{"compound": "alpha-BeO", "method": "DFT-PBE", "VRH shear modulus G [GPa]": 153.7, "VRH Young's modulus [GPa]": 370.3, "elastic stiffness coefficient c11 [GPa]": 427.5, "elastic stiffness coefficient c12 [GPa]": 117.0, "elastic stiffness coefficient c13 [GPa]": 82.76, "expt.": "shear modulus = 162 GPa, Young's modulus = 386 GPa (α, 99.5% BeO ceramic), C11 = 460.6 GPa (wurtzite, 298 K, ultrasonic), C12 = 126.5 GPa (single crystal, 300 K), C13 = 88.5 GPa (wurtzite, 298 K, ultrasonic)"}
{"compound": "AlAuIrRu", "space_group": "Pmmm", "system": "external pressure of 9 GPa", "method": "PET-OMat-S (machine-learned potential)", "mean atomic volume [Å³/atom]": 14.3}
{"compound": "Ag3Cu2GaNi2", "space_group": "Pmmm", "system": "external pressure of 6 GPa", "method": "DFT-PBE", "mean atomic volume [Å³/atom]": 13.6}
{"compound": "AsGe2V", "space_group": "R3m", "method": "DFT (LDA)", "remark": "doubtful: it includes the strain energy of another functional's geometry", "formation energy from the elements [eV per atom]": 0.10}
{"compound": "orthorhombic FeS2", "system": "ε_[001] = -0.8%, uniaxial", "method": "DFT-PBE", "mean atomic volume [Å³/atom]": 13.6, "expt.": "unstrained FeS2 (Pnnm): volume = 13.61 Å³/atom (diffraction)"}
{"compound": "8H-ZnS", "space_group": "P63mc", "system": "-1.5% biaxial strain in the (0001) plane", "method": "MACE-MPA-0 (machine-learned potential)", "mean atomic volume [Å³/atom]": 19.8, "expt.": "unstrained ZnS (8-layer polytype, P63mc): volume = 19.71 Å³/atom (diffraction)"}
{"compound": "1T-PtTe2", "method": "r2SCAN+rVV10", "DOS at the Fermi level [states/eV per atom]": 0.421}
{"compound": "FeSi", "space_group": "P213", "system": "in the RuSi lattice", "method": "PET-OMat-S (machine-learned potential)", "remark": "without LO-TO splitting", "ω_max(Γ) [1/cm]": 352, "expt.": "unstrained FeSi (cubic B20, P213): highest zone-centre phonon = 454 cm⁻¹ (single crystal, 4 K, far-infrared reflectivity)"}
{"compound": "CrMoC2", "space_group": "P4/mmm", "method": "DFT-PBEsol", "bulk modulus B [GPa]": 310}
{"compound": "AlGaP2", "space_group": "P-4m2", "system": "+1% (001) biaxial strain", "method": "GFN1-xTB (tight binding)", "E(ε) − E(0) [meV/atom]": 1.284, "⟨σ∥⟩ (tension positive) [GPa]": 0.946}
{"compound": "GaBAsSb", "space_group": "R3m", "method": "PBE+D3(BJ)", "calculated direct band gap [eV]": 0.805}
{"compound": "Mo2N4WZr", "space_group": "P-3m1", "method": "DFT-PBEsol", "formation energy from the elements [eV per atom]": -0.78}
{"compound": "AlGa6Sb7", "space_group": "Imm2", "system": "+1% (001) biaxial strain", "method": "DFT-r2SCAN", "mean atomic volume [Å³/atom]": 29.3}
{"compound": "NbW", "space_group": "Cmmm", "system": "ε_[010] = +1.5%, uniaxial", "method": "DFT-PBE", "DOS near EF (about ±0.2 eV) [states/eV per atom]": 0.659, "average Fermi velocity [10⁵ m/s]": 7.192, "E(ε) − E(0) [meV/atom]": 1.746, "longitudinal stress in uniaxial tension (+) or compression (−) [GPa]": 2.239}
{"compound": "GeSi7", "space_group": "Cm", "method": "DFT-PBEsol", "a [Å]": 14.35, "length of lattice vector b [Å]": 3.845, "c [Å]": 6.657, "theoretical density [g/cc]": 2.749, "avg. NN distance rNN [Å]": 2.353, "lattice angle β of the conventional cell [degrees]": 117.6}
{"compound": "rock-salt NSc", "method": "DFT-PBE", "mean atomic volume [Å³/atom]": 11.4, "expt.": "volume = 10.94 Å³/atom (diffraction)"}
{"compound": "Cr4F6Mn3O6", "space_group": "I-43m", "method": "PBE+U", "a [Å]": 8.413}
{"compound": "HfO4Ti", "space_group": "I41/amd", "method": "DFT-PBE", "formation energy from the elements [eV per atom]": -3.23, "expt.": "HfO4Ti (orthorhombic alpha-PbO2 type, disordered, Pbcn): formation enthalpy = -3.513 eV/atom (powder, 298 K, oxide-melt solution calorimetry with tabulated oxide enthalpies)"}
{"compound": "PdPtSi", "space_group": "Amm2", "system": "+1.6% (001) biaxial strain, out-of-plane dimension fixed", "method": "PET-MAD-S 1.6 (machine-learned potential)", "E(ε) − E(0) [meV/atom]": 8.567, "⟨σ∥⟩ (tension positive) [GPa]": 5.699}
{"compound": "Al2GaN3", "space_group": "P63mc", "method": "DFT-PBE", "mean atomic volume [Å³/atom]": 11.0}
{"compound": "Al8In2P5Sb5", "space_group": "Cm", "system": "ε_[010] = +1.5%, uniaxial", "method": "DFT-r2SCAN", "maximum first-shell In–neighbour separation r_max [Å]": 2.795, "strain averaged over the two transverse directions [%]": -0.380}
{"compound": "Ge5Si3", "space_group": "P3m1", "system": "-1.2% (0001) biaxial strain", "method": "DFT-r2SCAN", "E(ε) − E(0) [meV/atom]": 4.412, "⟨σ∥⟩ (tension positive) [GPa]": -2.619}
{"compound": "Al3As4Ga5Sb4", "space_group": "Cm", "system": "ε_[100] = -1%, uniaxial", "method": "DFT (LDA)", "a [Å]": 27.82, "length of lattice vector b [Å]": 4.134, "c [Å]": 7.154, "theoretical density [g/cc]": 5.067, "avg. NN distance rNN [Å]": 2.490, "distance from antimony to the closest atom in its first coordination shell [Å]": 2.552}
{"compound": "Mo2Si6W", "space_group": "C222", "system": "-1.5% (001) biaxial strain", "method": "PET-MAD-S 1.6 (machine-learned potential)", "mean atomic volume [Å³/atom]": 13.0}